Within r²SCAN, CsBa7Ir12O36(O2) (space group P1) is found to have a density of 7.81 g/cm³, an energy above competing phases of 15 meV/atom, a cohesive energy of 5.09 eV/atom and a states at Fermi level of 0.30 per eV per atom.
LiSn2Te3 (space group P4/mmm) was studied in r²SCAN, where its shear modulus equals 16 GPa and its Young's modulus equals 43 GPa.
Within PBEsol, AuNb2N (space group Cmcm) is found to have a shear modulus of 84 GPa and a Young's modulus of 226 GPa.
Within r²SCAN+rVV10, the (101) face of SnCsTe2 (space group P4/nmm) (remark: perhaps lowered by a distortion) is found to have a surface energy of 0.14 J/m².
Within r²SCAN, In2Sc4N3 (space group R-3m) is found to have a shear modulus of 63.9 GPa and a Young's modulus of 164 GPa.
SnNi2Y5 (space group I4/mcm) was studied in r²SCAN, where its computed band gap equals 0.00 eV.
The (10-3) face of Al20Pt6RhLi9 (space group C2/m) was studied in r²SCAN+rVV10, where its surface energy equals 1.32 J/m².
MgNi2Sb (space group Fm-3m) was studied in r²SCAN, where its formation energy equals -0.20 eV per atom.
Cd(OH)Cl (space group R3m) was studied in HSE06, where its computed least direct gap equals 4.16 eV.
Ta4AgLa11O28 (space group P2/m) was studied in r²SCANh, where its computed band gap with spin-orbit coupling equals 1.57 eV, its density equals 7.21 g/cm³ and its energy above competing phases equals 49 meV/atom.
Within r²SCAN+rVV10, AlZn2 (space group P-3m1) is found to have a shear modulus of 33 GPa and a Young's modulus of 88 GPa.
Within r²SCAN, Ni2Y3 (space group C2/m) is found to have a volume of 22.7 Å³ per atom. Experimentally, Ni2Y3 (P41212) has a volume of 23.09 Å³/atom (diffraction).
Within r²SCAN+rVV10, the (0001) face of Al5As3S3 (space group P3m1) is found to have a surface energy of 0.13 J/m².
Within r²SCAN+rVV10, NH4InSeS (space group P212121) is found to have a shear modulus of 12 GPa and a Young's modulus of 29 GPa.
Within r²SCAN+rVV10, LaBi6SbS12 (space group P21/m) is found to have a computed band gap of 1.44 eV.
Within r²SCAN+rVV10, Ac3N2 (space group R-3m) is found to have a formation energy of -1.06 eV per atom.